* 15R-SiC (R3m), +0.8% uniaxial strain along [11-20]: DFT-r2SCAN (remark: without LO-TO splitting) highest-frequency Γ mode without LO–TO splitting 942 cm-1 [measured: unstrained SiC (15R, R3m): highest zone-centre phonon 965 cm⁻¹ (Raman)]
* YRu2GeSi (I4mm): DFT-HSE06 (remark: without LO-TO splitting) highest-frequency Γ mode without LO–TO splitting 404 cm-1
* ε-InSe, +3.38% [1-100]/[0001] shear strain: PET-OMAD-S+D3(BJ) (machine-learned potential) (remark: without LO-TO splitting) highest-frequency Γ mode without LO–TO splitting 229 cm-1 [measured: unstrained InSe (P-6m2): highest zone-centre phonon 226 cm⁻¹ (Raman scattering)]
* Au4Se4Br3F (P1): DFT-r2SCAN (remark: without LO-TO splitting) highest-frequency Γ mode without LO–TO splitting 518 cm-1
* SnHgS2 (P-3m1): PET-OMAD-S (machine-learned potential) (remark: without LO-TO splitting) highest-frequency Γ mode without LO–TO splitting 337 cm-1
* Zn$_3$Ga$_2$O$_6$ (R3m): DFT-PBEsol (remark: without LO-TO splitting) highest-frequency Γ mode without LO–TO splitting 662 cm-1
* SrClBr (R-3m), in the unit cell of BaClBr: DFT-HSE06 (remark: without LO-TO splitting) highest-frequency Γ mode without LO–TO splitting 155 cm-1
* GaAlB$_3$N$_5$ (R3m), under 5 GPa: DFT-PBEsol (remark: without LO-TO splitting) highest-frequency Γ mode without LO–TO splitting 1234 cm-1
* FeNi$_2$Te$_4$ (C2/m), +1% isotropic strain within the (001) plane: DFT-r2SCAN (remark: without LO-TO splitting) highest-frequency Γ mode without LO–TO splitting 205 cm-1
* rock-salt AlN, (001) in-plane biaxial strain of -3.6%, no out-of-plane cell relaxation: DFT-PBEsol (remark: without LO-TO splitting) highest-frequency Γ mode without LO–TO splitting 607 cm-1 [measured: AlN (F-43m): highest zone-centre phonon 646 cm⁻¹ (film, infrared spectroscopic ellipsometry)]
* CdRhNiHg (F-43m): MACE-MPA-0 (machine-learned potential) (remark: without LO-TO splitting) highest-frequency Γ mode without LO–TO splitting 161 cm-1
* BeS (P-3m1), -3% biaxial strain in the (0001) plane: SevenNet-0+D3(BJ) (machine-learned potential) (remark: without LO-TO splitting) highest-frequency Γ mode without LO–TO splitting 598 cm-1
* MgHfIr$_2$ (Fm-3m): AM05 (remark: without LO-TO splitting) highest-frequency Γ mode without LO–TO splitting 319 cm-1
* ScInS$_2$ (R-3m): DFT (LDA) (remark: without LO-TO splitting) highest-frequency Γ mode without LO–TO splitting 325 cm-1
* Hf3TiC2Ge2 (P3m1): PET-OMat-S (machine-learned potential) (remark: without LO-TO splitting) highest-frequency Γ mode without LO–TO splitting 588 cm-1
* MgCdSSe (Pmm2), +0.8% biaxial strain in the (010) plane: DFT-r2SCAN (remark: without LO-TO splitting) highest-frequency Γ mode without LO–TO splitting 325 cm-1
* InP$_3$Sb$_4$ (Cm), in the unit cell of InB$_3$Sb$_4$: DFT-PBEsol (remark: without LO-TO splitting) highest-frequency Γ mode without LO–TO splitting 432 cm-1
* HfZr2Pt3Sn3 (Amm2), on the lattice of HfZr2Pt3Zn3: DFT-PBEsol (remark: without LO-TO splitting) highest-frequency Γ mode without LO–TO splitting 254 cm-1
* In$_2$GaAlO$_6$ (P-6m2), under 5 GPa: DFT-r2SCAN (remark: without LO-TO splitting) highest-frequency Γ mode without LO–TO splitting 771 cm-1
* Cs$_2$Al$_2$As$_2$S (C2/m), under 6 GPa: DFT-PBEsol (remark: without LO-TO splitting) highest-frequency Γ mode without LO–TO splitting 482 cm-1
* RbBrF$_2$ (P6$_3$/mmc), (0001) in-plane biaxial strain of +2%, no out-of-plane cell relaxation: DFT-r2SCAN (remark: without LO-TO splitting) highest-frequency Γ mode without LO–TO splitting 497 cm-1
* BaCaZn$_2$Sn$_2$ (P-3m1): DFT-r2SCAN (remark: without LO-TO splitting) highest-frequency Γ mode without LO–TO splitting 187 cm-1
* In$_2$N (R-3m): HSE06+D3(BJ) (remark: without LO-TO splitting) highest-frequency Γ mode without LO–TO splitting 359 cm-1
* Sb$_3$GaP$_4$ (P3m1), in the unit cell of In$_3$GaP$_4$: DFT-r2SCAN (remark: without LO-TO splitting) highest-frequency Γ mode without LO–TO splitting 360 cm-1
* NaFeO$_6$I (P312): DFT-HSE06 (remark: without LO-TO splitting) highest-frequency Γ mode without LO–TO splitting 744 cm-1
* In3Al2P4Sb (R3m), on the lattice of In3Ga2P4Sb: DFT-r2SCAN (remark: without LO-TO splitting) highest-frequency Γ mode without LO–TO splitting 432 cm-1
* AlB2-type ScB$_2$ (P6/mmm), -1.5% [0001] uniaxial strain: rVV10 (remark: without LO-TO splitting) highest-frequency Γ mode without LO–TO splitting 741 cm-1
* MgLuZn (P-62m): DFT-PBEsol (remark: without LO-TO splitting) highest-frequency Γ mode without LO–TO splitting 271 cm-1
* Cu2SnS3 (Cc), at 3 GPa: DFT-PBEsol (remark: without LO-TO splitting) highest-frequency Γ mode without LO–TO splitting 364 cm-1
* NaYIn$_2$Cl$_6$ (R3): DFT-HSE06 (remark: without LO-TO splitting) highest-frequency Γ mode without LO–TO splitting 268 cm-1
* cubic antiperovskite Ba$_3$SnO: DFT-PBEsol (remark: without LO-TO splitting) highest-frequency Γ mode without LO–TO splitting 163 cm-1
* YFe$_2$GeSi (I4mm): DFT-r2SCAN (remark: doubtful: it relaxed to a cell whose proportions differ from the given one's by over 8%; without LO-TO splitting) highest-frequency Γ mode without LO–TO splitting 375 cm-1